B2F4 (P21/c): calculated and measured properties

Density
- calculated, r2SCAN+D3(BJ): 2.096 g/cm³
- calculated, HSE06+D3: 1.94 g/cm³
- calculated, rev-vdW-DF2: 1.98 g/cm³
- calculated, optB86b-vdW: 2.02 g/cm³
- calculated, r2SCAN+rVV10: 2.17 g/cm³
- lab: 1.92 g/cm³ (monoclinic, calculated from crystal structure)

Volume
- calculated, rev-vdW-DF2: 13.64 Å³/atom
- calculated, PET-OMAD-S+D3(BJ) (machine-learned potential): 14.03 Å³/atom
- calculated, PET-OMat-S+D3(BJ) (machine-learned potential): 14.29 Å³/atom
- calculated, HSE06+D3: 13.68 Å³/atom
- calculated, optB86b-vdW: 13.39 Å³/atom
- calculated, r2SCAN+rVV10: 12.43 Å³/atom
- calculated, r2SCAN+D3(BJ): 12.37 Å³/atom
- calculated, LDA: 11.8 Å³/atom
- lab: 14.07 Å³/atom (diffraction)